Q: What does WC give for a 2D sheet of PbSeO3 (+3% in-plane biaxial strain)?
A: The theoretical smallest valence-to-conduction band gap at the same k-point is 3.681 eV.

Task: estimate the DFT (LDA) result for cubic Ba2ZrSnO6 in Fm-3m.
Answer: theoretical smallest valence-to-conduction band gap at the same k-point 4.503 eV
In experiments on BaZr0.5Sn0.5O3 (alloy, Pm-3m), the band gap is 4.2 eV (UV-vis diffuse reflectance at room temperature).

Task: estimate the DFT-PBEsol result for rhombohedral Li2TaNbO6 in R3 (+2.4% uniaxial deformation along [11-20], cell otherwise fixed).
Answer: theoretical smallest valence-to-conduction band gap at the same k-point 3.409 eV

Q: What does GW (G₀W₀@PBE) give for trigonal HfSiC2 in P3m1?
A: The theoretical smallest valence-to-conduction band gap at the same k-point is 1.331 eV.

Q: What does PBE+D3(BJ) give for BrF3 in Cmc21 (+1% biaxial strain in the (001) plane)?
A: The theoretical smallest valence-to-conduction band gap at the same k-point is 2.269 eV.

Q: What does hybrid DFT (HSE06) give for orthorhombic SnGeTiSiO8 in Imm2 (at the lattice parameters of SnGeHfSiO8)?
A: The theoretical smallest valence-to-conduction band gap at the same k-point is 3.527 eV.

Q: What does DFT (LDA) give for a 2D sheet of SnCdO2?
A: The theoretical smallest valence-to-conduction band gap at the same k-point is 2.729 eV.

Task: estimate the GW (G₀W₀@PBE) result for HfSiO4 in Cmmm.
Answer: theoretical smallest valence-to-conduction band gap at the same k-point 3.738 eV

Q: What does DFT-PBE give for monoclinic Sn2GeSi3N8 in C2 ((001) biaxial strain, ε = +0.8%)?
A: The theoretical smallest valence-to-conduction band gap at the same k-point is 1.762 eV.

Task: estimate the PBE0@PBE result for hexagonal InGaS2 in P-6m2 (at the lattice parameters of InGaSe2).
Answer: theoretical smallest valence-to-conduction band gap at the same k-point 1.888 eV

Task: estimate the DFT (LDA) result for monoclinic Sn3GeSi2N8 in Pm ((100) biaxial strain, ε = +1.5%).
Answer: theoretical smallest valence-to-conduction band gap at the same k-point 1.379 eV

Task: estimate the HSE06@PBE result for 3R-MoSSe in R3m.
Answer: theoretical smallest valence-to-conduction band gap at the same k-point 2.167 eV

Q: What does HSE06@PBE give for hexagonal MgZnO2 in P-6m2?
A: The theoretical smallest valence-to-conduction band gap at the same k-point is 3.858 eV.
Experiment gives MgZnO2 (alloy, P63mc) a band gap of 4.5 eV (film).

Q: What does HSEsol give for hexagonal LaH3O3?
A: The theoretical smallest valence-to-conduction band gap at the same k-point is 5.197 eV.

Q: What does DFT-PBE give for orthorhombic Na2NiO2 in Immm (uniaxial strain ε = +2% along [100])?
A: The theoretical smallest valence-to-conduction band gap at the same k-point is 1.149 eV.

Q: What does GLLB-SC give for cubic K2SnBr6 in Fm-3m ((110) biaxial strain, ε = -1.5%)?
A: The theoretical smallest valence-to-conduction band gap at the same k-point is 2.619 eV.